Calculated properties

AsGa$_6$P$_4$Sb (Pm), -3.6% biaxial strain in the (001) plane, other dimensions held; HSE06@PBE; calculated smallest valence-to-conduction band gap at the same k-point 0.939 eV
OZn (P6$_4$22); PBE+D3(BJ); calculated smallest valence-to-conduction band gap at the same k-point 0.766 eV [measured: OZn (hexagonal, P63mc): band gap = 3.3 eV]
2H delafossite CuInO$_2$, +2% uniaxial strain along [0001]; DFT-HSE06; calculated smallest valence-to-conduction band gap at the same k-point 2.530 eV
wurtzite ZnTe (P63mc); HSE06@PBE; calculated smallest valence-to-conduction band gap at the same k-point 1.938 eV [measured: ZnTe (P63mc): band gap = 2.3 eV (nanostructure, micro-photoluminescence of single nanowires at room temperature)]
ordered Mg$_{0.5}$Cd$_{0.5}$Ga$_2$O$_4$ (F$\bar{4}$3m), +2% uniaxial strain along [110], other dimensions held; AM05; calculated smallest valence-to-conduction band gap at the same k-point 2.181 eV
MgO$_3$Ti (P4mm), at 5 GPa; HSEsol; calculated smallest valence-to-conduction band gap at the same k-point 4.860 eV [measured: MgO3Ti (R-3) at ambient pressure: band gap = 3.7 eV (298 K)]
Cl$_4$CuIn (Cmmm), at 6 GPa; DFT-PBE; calculated smallest valence-to-conduction band gap at the same k-point 0.425 eV
CaFeH$_6$Mg (F$\bar{4}$3m), -1.5% biaxial strain in the (110) plane; HSEsol; calculated smallest valence-to-conduction band gap at the same k-point 3.917 eV
rock-salt MgS (Fm-3m), -1.5% uniaxial strain along [001], other dimensions held; DFT-PBEsol; calculated smallest valence-to-conduction band gap at the same k-point 3.805 eV
hexagonal Rb$_3$Sb, -4.5% uniaxial strain along [1-100], other dimensions held; revPBE+D3; calculated smallest valence-to-conduction band gap at the same k-point 0.390 eV [measured: unstrained Rb3Sb (β, Fm-3m): band gap = 1.0 eV]
CdO$_2$Sn (P4mm), on the lattice of PbSnO2; rev-vdW-DF2; calculated smallest valence-to-conduction band gap at the same k-point 1.050 eV
Ge$_2$N$_4$Si (I$\bar{4}$2d), -2% biaxial strain in the (001) plane; DFT (LDA); calculated smallest valence-to-conduction band gap at the same k-point 3.014 eV
CaHf2O5 (Cmcm), +1.5% biaxial strain in the (001) plane; DFT (LDA); calculated smallest valence-to-conduction band gap at the same k-point 4.511 eV
ordered In$_{0.25}$Ga$_{0.5}$Al$_{0.25}$Sb (Pmm2), -2.25% biaxial strain in the (100) plane, other dimensions held; HSE06@PBE; calculated smallest valence-to-conduction band gap at the same k-point 1.039 eV
ordered In$_{0.25}$Ga$_{0.75}$P (Cm), +1.2% biaxial strain in the (100) plane; DFT-PBE (remark: doubtful: the cell isn't fully relaxed); calculated smallest valence-to-conduction band gap at the same k-point 0.795 eV
ordered Cd$_{0.4}$Zn$_{0.6}$S (R3m); PW91; calculated smallest valence-to-conduction band gap at the same k-point 1.443 eV
ordered GaP$_{0.5}$As$_{0.5}$ (Pmn2$_1$), +2% biaxial strain in the (001) plane; DFT-r2SCAN; calculated smallest valence-to-conduction band gap at the same k-point 1.320 eV [measured: GaP0.5As0.5 (alloy, F-43m): smallest direct gap = 2.04 eV (polycrystal, 1e+17 carriers per cm³, 300 K, electroreflectance)]
ordered Sc$_{0.5}$Al$_{0.5}$N (P4/mmm), at 9 GPa; PW91; calculated smallest valence-to-conduction band gap at the same k-point 0.652 eV
ordered CdS$_{0.5}$Se$_{0.5}$ (P$\bar{4}$m2), +3% biaxial strain in the (110) plane; HSE06@PBE; calculated smallest valence-to-conduction band gap at the same k-point 1.333 eV
Li$_2$S$_4$SnZn (I$\bar{4}$); HSE06@PBE; calculated smallest valence-to-conduction band gap at the same k-point 3.154 eV [measured: Li2S4SnZn (Pc): band gap = 2.87 eV (powder, diffuse reflectance)]
stishovite (SiO2) (P42/mnm); GW (G0W0@LDA); calculated smallest valence-to-conduction band gap at the same k-point 8.039 eV [measured: optical gap = 8.75 eV (single crystal, 290 K, optical absorption threshold)]
elpasolite Cl$_6$Cs$_2$LiY (Fm$\bar{3}$m), +0.5% biaxial strain in the (110) plane; HSE06@PBE; calculated smallest valence-to-conduction band gap at the same k-point 6.548 eV [measured: unstrained Cl6Cs2LiY (Fm-3m): band gap = 7.5 eV (estimate from optical spectroscopy)]
BaMgSn2O6 (P4/mmm); HSE06@PBE; calculated smallest valence-to-conduction band gap at the same k-point 3.037 eV
Hf$_2$O$_8$SiZr (I$\bar{4}$m2); rev-vdW-DF2; calculated smallest valence-to-conduction band gap at the same k-point 4.242 eV
Al$_3$As$_2$P (P3m1), on the lattice of Ga3PAs2; HSE03; calculated smallest valence-to-conduction band gap at the same k-point 2.874 eV
ordered AlAs$_{0.5}$Sb$_{0.5}$ (R3m), +1% biaxial strain in the (0001) plane; DFT (LDA); calculated smallest valence-to-conduction band gap at the same k-point 0.352 eV
ordered MoTe$_{1.75}$S$_{0.25}$ (Cm), -3% biaxial strain in the (001) plane; HSE06@PBE; calculated smallest valence-to-conduction band gap at the same k-point 1.175 eV
AlInO$_3$ (R3c); DFT-HSE06; calculated smallest valence-to-conduction band gap at the same k-point 4.087 eV
Al6Ga2P7N (Cm), +1.5% shear strain between [001] and [010]; PW91; calculated smallest valence-to-conduction band gap at the same k-point 0.608 eV
S$_3$SbY (R3c), at 0.5 GPa; HSE06@PBE; calculated smallest valence-to-conduction band gap at the same k-point 1.712 eV
hexagonal La2O3 (P-3m1), -2.4% biaxial strain in the (0001) plane, other dimensions held; GW (G0W0@PBE); calculated smallest valence-to-conduction band gap at the same k-point 5.760 eV [measured: La2O3 (C-form, Ia-3): optical gap = 5.6 eV (film, onset of strong absorption, UV absorption edge)]
SnO, sheet, -1% biaxial strain in its plane; DFT-HSE06; calculated smallest valence-to-conduction band gap at the same k-point 3.687 eV